Computed values

* LiYS2 (lithium yttrium sulfide) in R-3m: revPBE theoretical energy gap 2.01 eV
* Na3AsS4 in I-43m: GW (G₀W₀@PBE) theoretical energy gap 3.11 eV
* Mn2PtNi in Pmmm, +1.5% biaxial strain in the (001) plane: RPBE (remark: doubtful) theoretical energy gap 0.00 eV
* cubic GaN, P = 1.5 GPa: GW (G₀W₀@PBE) theoretical energy gap 2.37 eV [observed: GaN (zincblende, F-43m) at ambient pressure: band gap = 3.3 eV (low temperature)]
* InTe (indium telluride), nanosheet, same cell size and shape as InSe: DFT-PBE theoretical energy gap 1.21 eV
* rhombohedral GeSe in R3m, P = 2 GPa: revTPSS theoretical energy gap 0.39 eV [observed: GeSe (Pnma) at ambient pressure: band gap = 1.2 eV (optical)]
* PbSiC2 in P3m1, -2% equibiaxial strain in (0001): GW (G₀W₀@PBEsol) theoretical energy gap 1.00 eV
* ordered GaP0.4As0.4Sb0.2 in I-4m2: PBEsol0 theoretical energy gap 1.93 eV
* B1 ZrN, uniaxial strain ε = +1% along [111]: WC theoretical energy gap 0.00 eV [observed: unstrained ZrN (Fm-3m): band gap = 0 eV (a metal, no gap)]
* ordered LiTa0.5Nb0.5O3 in R3: PBE0 theoretical energy gap 5.69 eV
* Hf2Ta3NbC6 in Pm: DFT (LDA) theoretical energy gap 0.00 eV
* ordered Mg0.5Zn0.5Te in P-4m2: DFT-PBE theoretical energy gap 1.64 eV
* ordered CsAuI1.5Cl1.5 in Fmm2, uniaxial strain ε = -3.6% along [001]: SCAN theoretical energy gap 0.77 eV
* willemite-II Si3N4 in I-43d, P = 5 GPa: HSE06@PBE theoretical energy gap 5.57 eV [observed: Si3N4 (Fd-3m) at ambient pressure: band gap = 5.05 eV]
* SnSiO4 in Cmmm: B3LYP theoretical energy gap 4.31 eV
* HfZr2O6 (hafnium zirconium oxide) in Immm, P = 16 GPa: HSE06@PBE theoretical energy gap 5.62 eV
* RbLaSn2O6 (rubidium lanthanum tin oxide) in P4/mmm, +1.5% equibiaxial strain in (100): HSE06@PBE theoretical energy gap 2.67 eV
* ordered W0.5Mo0.5N in P3m1, ordered P3m1 structure with 6% unlike-atom pairs: DFT-PBEsol theoretical energy gap 0.00 eV
* B1 LiCl, -2% equibiaxial strain in (110): PBE0 theoretical energy gap 8.77 eV [observed: unstrained LiCl (Fm-3m): band gap = 9.4 eV]
* hexagonal Na3P in P63/mmc: DFT-HSE06 theoretical energy gap 1.13 eV
* PbO (lead oxide), nanosheet, biaxially strained in plane by +1%: HSE06@PBE theoretical energy gap 3.59 eV
* rutile (TiO2), uniaxial strain ε = -1% along [001]: GW (G₀W₀@PBE) theoretical energy gap 3.19 eV [observed: unstrained TiO2 (rutile, P42/mnm): band gap = 3.1 eV (nominal reported gap)]
* BiGaSe2Te in P3m1, P = 1.5 GPa: rev-vdW-DF2 theoretical energy gap 0.00 eV
* GeSiO4 in P21, on the lattice of SnSiO4: HSE06@PBE theoretical energy gap 5.81 eV